Simulation summary

compound	symmetry	system	method	remark	highest zone-center phonon frequency [cm-1]	experiment
B₂HfRu₂	I4/mmm	-	MACE-MPA-0 (machine-learned potential)	without LO-TO splitting	508	-
BiInO3	R3c	-	PET-OMAD-S (machine-learned potential)	without LO-TO splitting	584	-
Cl₄PdRb₂	P4/mmm	-	PBEsol	without LO-TO splitting	330	-
1T-S₂Sn	-	-1.5% equibiaxial strain in (0001)	r2SCAN+D3(BJ)	without LO-TO splitting	358	unstrained S2Sn (P-3m1): highest zone-centre phonon 339 cm⁻¹ (single crystal, room-temperature far-infrared reflectivity)
Br₆LaNaSr	P3	-	MACE-MPA-0 (machine-learned potential)	without LO-TO splitting	140	-
Al₄As₃GaN₂	R3m	ε_biax = +1.5% in the (0001) plane, all other strains zero	PET-MAD-S 1.6 (machine-learned potential)	without LO-TO splitting	723	-
AlLa₂O₆Sc	R3̄	-	PBEsol	without LO-TO splitting	719	-
SZn	P6₃mc	under an applied pressure of 10 GPa	r²SCAN	without LO-TO splitting	389	SZn (F-43m) at ambient pressure: highest zone-centre phonon 277.5 cm⁻¹ (16 K, Raman scattering)
Br₂ClIn	P1	-	r2SCAN+rVV10	without LO-TO splitting	258	-
GaInS₂Se	Cm	+0.75% equibiaxial strain in (001)	PBEsol	without LO-TO splitting	319	-
Ti3Cu2	I4/mmm	at 8 GPa	PET-OMAD-S (machine-learned potential)	without LO-TO splitting	311	-
BNiScZn₂	P4/mmm	-	HSE06	without LO-TO splitting	634	-
AsSeCl	C2/m	-	PET-MAD-S 1.6+D3(BJ) (machine-learned potential)	without LO-TO splitting	271	-
Hg3Se2Te	Imm2	-	PET-MAD-S 1.6 (machine-learned potential)	without LO-TO splitting	167	-
CdHg₂Te₄Zn	P4̄2m	-	PET-OMAD-S+D3(BJ) (machine-learned potential)	without LO-TO splitting	181	-
O₂Ti	C2/m	lattice fixed to that of HfO₂	PET-OMat-S (machine-learned potential)	without LO-TO splitting	650	unstrained O2Ti (rutile, P42/mnm): highest zone-centre phonon 826 cm⁻¹ (Raman-active B2g mode)